DFT results

With HSE06, we obtain for a neutral aluminum-site vacancy (V_Al) (site 3 of 3) in InAl₃AsSb₃ [P1] (32-atom cell) a calculated widest DOS gap near the Fermi level EF of 0.881 eV and a calculated HOMO-LUMO energy gap ΔEHL of 0.000 eV.
Calculations on YSc₃Al₂N₆ [Cm] with HSE06 yield a calculated widest DOS gap near the Fermi level EF of 1.520 eV and a calculated HOMO-LUMO energy gap ΔEHL of 1.520 eV.
With DD-RSH-CAM, we obtain for a sulfur atom occupying a tellurium lattice site (S_Te) in Cd₂SeTe [I4̄2d] (1 in 8) (remark: doubtful) a calculated widest DOS gap near the Fermi level EF of 1.485 eV.
With MVS, we obtain for Mg₂CdZn₂Se₅ [P1] a calculated widest DOS gap near the Fermi level EF of 2.564 eV and a calculated HOMO-LUMO energy gap ΔEHL of 2.564 eV.
With PBEsol, we obtain for a neutral oxygen-site vacancy (V_O) in Rb₂Zn₂OS₂ [C2/m] (28-atom cell) a calculated widest DOS gap near the Fermi level EF of 2.259 eV and a calculated HOMO-LUMO energy gap ΔEHL of 2.259 eV.
With HSE06, we obtain for SrPdBi₂O₆ [R3] a calculated widest DOS gap near the Fermi level EF of 2.218 eV and a calculated HOMO-LUMO energy gap ΔEHL of 2.218 eV.
Calculations on a neutral carbon-site vacancy (V_C) (site 6 of 8) in Ti₃Si₅C₈ [Pm] (32-atom cell) with HISS (remark: doubtful) yield a calculated widest DOS gap near the Fermi level EF of 0.431 eV and a total spin magnetic moment of the cell of 2 μ_B.
With r2SCAN, we obtain for an indium atom occupying a magnesium lattice site (In_Mg) in MgHgO₂ [R3̄m] (1 in 13) a calculated widest DOS gap near the Fermi level EF of 2.301 eV and a calculated HOMO-LUMO energy gap ΔEHL of 0.000 eV.
Calculations on P substituting for As (4-fold site) in KCd2Zn2As3 [R-3m] (1 in 12) with HSE06 yield a calculated widest DOS gap near the Fermi level EF of 0.537 eV and a calculated HOMO-LUMO energy gap ΔEHL of 0.537 eV.
Calculations on an iridium atom occupying a cobalt lattice site (Ir_Co) in Sr₂CoTaO₆ [Fm3̄m] (1 in 4) with AM05+U (remark: doubtful: the moment doesn't fit the electron count, so bands are partly filled on this k-mesh) yield a calculated widest DOS gap near the Fermi level EF of 0.941 eV and a calculated HOMO-LUMO energy gap ΔEHL of 0.000 eV.
With optB88-vdW, we obtain for La₃Au₃Sb₄ [I4̄3d] a calculated widest DOS gap near the Fermi level EF of 0.645 eV and a calculated HOMO-LUMO energy gap ΔEHL of 0.645 eV. When it is measured, the band gap is 0.15 eV (polycrystal, optical reflectivity).
Calculations on anatase titania with ωB97X yield a calculated widest DOS gap near the Fermi level EF of 8.520 eV and a calculated HOMO-LUMO energy gap ΔEHL of 8.520 eV. As measured, it has a band gap of 3.3 eV (anatase, approximate value).
Calculations on a lead atom occupying a silicon lattice site (Pb_Si) (site 2 of 2) in silicon dioxide [P1̄] (1 in 12) with r2SCAN yield a calculated widest DOS gap near the Fermi level EF of 3.319 eV and a calculated HOMO-LUMO energy gap ΔEHL of 3.319 eV. When SiO2 (P3221) is measured, the optical gap is 8.5 eV (the onset of absorption, not the exciton's peak, at 80 K, by optical absorption, on a single crystal).
With DD-RSH-CAM, we obtain for Sc₃AuO₆ [P1̄] a calculated widest DOS gap near the Fermi level EF of 4.760 eV and a calculated HOMO-LUMO energy gap ΔEHL of 4.760 eV.
With HSE06, we obtain for a neutral zinc-on-aluminum antisite (Zn_Al) in Zn₂InAl₃O₈ [R3̄m] (28-atom cell) a calculated widest DOS gap near the Fermi level EF of 3.490 eV, a calculated HOMO-LUMO energy gap ΔEHL of 0.000 eV, a total spin magnetic moment of the cell of 1 μ_B and a highest spin magnetic moment among all atomic sites of 0.200 μ_B.
Calculations on Mg substituting for In in InSiTe3 [P-31m] (25% Mg) with r²SCAN+rVV10 yield a calculated widest DOS gap near the Fermi level EF of 0.695 eV and a calculated HOMO-LUMO energy gap ΔEHL of 0.000 eV.